{"formula": "SnGe", "sg": "P63mc", "xc": "GFN1-xTB (tight binding)", "mean atomic volume [A^3/atom]": 28.3}
{"formula": "Pd3Ag3Sn2 intermetallic", "sg": "Pmm2", "case": "+2.25% shear strain between [010] and [100]", "xc": "GGA-PBEsol", "D(E) averaged from about 0.2 eV below to about 0.2 eV above EF [states/eV per atom]": 0.418}
{"formula": "TiHf3C3N", "sg": "R3m", "case": "-1% biaxial strain in the (0001) plane", "xc": "GGA-PBE", "out-of-plane strain normal to (0001) [%]": 0.498}
{"formula": "Ta2WMoP4 (tantalum tungsten molybdenum phosphide)", "sg": "Pmm2", "xc": "PET-OMAD-S (machine-learned potential)", "G_VRH [GPa]": 114.3, "modulus of elasticity (Hill average) [GPa]": 290.9, "VRH Poisson's ratio": 0.273, "longitudinal sound velocity vl (polycrystalline) [km/s]": 5.827, "vt (polycrystal) [km/s]": 3.257, "Debye temperature from elastic constants [K]": 440.2}
{"formula": "SrPbSn2O6 (strontium lead tin oxide)", "sg": "P4/mmm", "xc": "GGA-PBEsol", "mean atomic volume [A^3/atom]": 13.4}
{"formula": "β-SnTe", "xc": "vdW-DF-cx", "mean atomic volume [A^3/atom]": 32.2, "expt.": "volume 31.45 Å³/atom (diffraction)"}
{"formula": "TiNi4Al intermetallic", "sg": "F-43m", "xc": "MACE-MPA-0 (machine-learned potential)", "lowest zone-centre optic mode frequency (negative when imaginary) [cm^-1]": -46.56}
{"formula": "cubic ZrOS", "case": "+2.25% biaxial strain in the (001) plane", "xc": "PET-OMAD-S (machine-learned potential)", "mean atomic volume [A^3/atom]": 15.5, "expt.": "unstrained ZrOS (P213): volume 15.40 Å³/atom (diffraction)"}
{"formula": "HfMoS4", "sg": "P-6m2", "case": "-1.5% biaxial strain in the (0001) plane", "xc": "LDA+SOC", "remark": "doubtful", "D(E) averaged from about 0.2 eV below to about 0.2 eV above EF [states/eV per atom]": 0.125}
{"formula": "ScInSi2O7", "sg": "C2", "xc": "GGA-PBE", "remark": "doubtful: it includes the strain energy of another functional's geometry", "formation energy per atom [eV/atom]": -2.66}
{"formula": "Rb2As3", "sg": "Fmmm", "xc": "HSE", "computed VBM–CBM gap [eV]": 0.93}
{"formula": "Au2AgIn2 intermetallic", "sg": "P3m1", "case": "+4.5% biaxial strain in the (0001) plane", "xc": "PBE+D3(BJ)", "computed VBM–CBM gap [eV]": 0.00}
{"formula": "TaSi (tantalum silicide)", "sg": "Cmmm", "xc": "GGA-PBE", "remark": "without LO-TO splitting", "highest phonon wavenumber at q = 0 (without LO–TO splitting) [cm^-1]": 385}
{"formula": "InAlP2 (indium aluminum phosphide)", "sg": "P-4m2", "xc": "HSE06@PBE", "computed VBM–CBM gap [eV]": 2.27, "expt.": "Al0.5In0.5P (alloy, F-43m): smallest direct gap 2.69 eV (film, 5 K)"}
{"formula": "Cu7Al2Ga2 intermetallic", "sg": "P-6m2", "case": "+1% uniaxial strain along [1-100]", "xc": "GGA-PBE", "average transverse strain [%]": -0.269}
{"formula": "TaNbP2 (tantalum niobium phosphide)", "sg": "Imm2", "xc": "GGA-PBE", "mean atomic volume [A^3/atom]": 16.0}